Calculated properties

We ran PET-MAD-S 1.6 (machine-learned potential) on NaKAuAs (space group Ama2) and found that its heat of formation is -0.6 eV atom⁻¹. When CaNiPdSi2 (space group I-4m2) is calculated with GGA-PBEsol, the heat of formation is -0.7 eV atom⁻¹. When Zn2SiO4 (space group Cmmm) is calculated with GGA-PBEsol, the heat of formation is -1.9 eV atom⁻¹. As measured, Zn2SiO4 (R-3) has a formation enthalpy of -391.3 kcal/mol (298 K). When CaLa2O4 (space group Fd-3m) is calculated with GGA-PBEsol, the heat of formation is -3.2 eV atom⁻¹. When Mg2ZnN2 (space group C2/m) is calculated with r²SCAN, the heat of formation is -0.6 eV atom⁻¹. When Ru3Ti2Al (space group P-3m1) is calculated with GGA-PBEsol, the heat of formation is -0.8 eV atom⁻¹. We ran GGA-PBEsol on ordered Hf0.75Zr0.25 (space group Cmmm) and found that its heat of formation is 0.1 eV atom⁻¹. We ran HSE on PdAuNiIn (space group Pmmm) (remark: doubtful: it includes the strain energy of another functional's geometry) and found that its heat of formation is -0.3 eV atom⁻¹. We ran SCAN on ordered BaTe1.5S0.5 (space group P1) (remark: doubtful: it includes the strain energy of another functional's geometry) and found that its heat of formation is -1.4 eV atom⁻¹. We ran r²SCAN+rVV10 on TiNi3Pt (space group Cm) and found that its heat of formation is -0.4 eV atom⁻¹. We ran GGA-PBEsol on PdSi (space group P4/nmm) and found that its heat of formation is -0.6 eV atom⁻¹. In the lab, PdSi (Pnma) shows a formation enthalpy of -57.8 kJ/mol. When Sn2OH2 (space group C2/m) is calculated with vdW-DF, the heat of formation is -0.3 eV atom⁻¹. When KSiH3 (space group P21/m) is calculated with GGA-PBEsol, the heat of formation is -0.2 eV atom⁻¹. We ran r²SCAN on CrMoPt8 (space group P4/m) and found that its heat of formation is -0.2 eV atom⁻¹. We ran vdW-DF2 on IrNiCuAl3 (space group P4mm) and found that its heat of formation is -0.6 eV atom⁻¹. When LiTiPdTl (space group F-43m) is calculated with GGA-PBEsol, the heat of formation is -0.3 eV atom⁻¹. We ran GGA-PBEsol on shandite-type Rh3In2S2 and found that its heat of formation is -0.6 eV atom⁻¹. We ran GGA-PBEsol on NaCl (space group P42/mnm) and found that its heat of formation is -1.8 eV atom⁻¹. In experiments on NaCl (Fm-3m), the formation enthalpy is -411 kJ/mol (298 K, thermochemical table). When SrAuAs (space group P63/mmc) is calculated with PET-OMat-S (machine-learned potential), the heat of formation is -0.9 eV atom⁻¹. We ran r²SCAN on ordered Cs0.5Na0.5MgP (space group P4mm) and found that its heat of formation is -0.7 eV atom⁻¹. We ran SevenNet-l3i5 (machine-learned potential) on La3LuAu4O4 (space group I4mm) and found that its heat of formation is -2.2 eV atom⁻¹. When SrCa3Ag6Ge2 (space group R3m) is calculated with r²SCAN, the heat of formation is -0.3 eV atom⁻¹. When Al4LaY (space group F-43m) is calculated with r²SCAN, the heat of formation is -0.5 eV atom⁻¹. When Ag2HgGeSSe3 (space group Cm) is calculated with LDA (remark: doubtful: it includes the strain energy of another functional's geometry), the heat of formation is -0.2 eV atom⁻¹. We ran LDA on VTaCSe2 (space group P3m1) and found that its heat of formation is -0.8 eV atom⁻¹. We ran RPA@r²SCAN on V3P (space group Pm-3n) and found that its heat of formation is -0.6 eV atom⁻¹. When TaNiGa (space group I4mm) is calculated with HSE, the heat of formation is -0.3 eV atom⁻¹. We ran GGA-PBEsol on Sc6CoNi3Zn2 (space group I4mm) and found that its heat of formation is -0.4 eV atom⁻¹. When ordered Mg0.5Cd0.5SiSb1.5As0.5 (space group P1) is calculated with PET-OMAD-S (machine-learned potential), the heat of formation is 0.0 eV atom⁻¹. When HfZrPtS6 (space group P3m1) is calculated with HSE (remark: doubtful: it includes the strain energy of another functional's geometry), the heat of formation is -1.3 eV atom⁻¹. We ran HSE on Mg2Hg2Te3Se (space group Cm) and found that its heat of formation is -0.7 eV atom⁻¹. We ran r²SCAN on Ba2ZrPdO6 (space group Fm-3m) and found that its heat of formation is -2.6 eV atom⁻¹.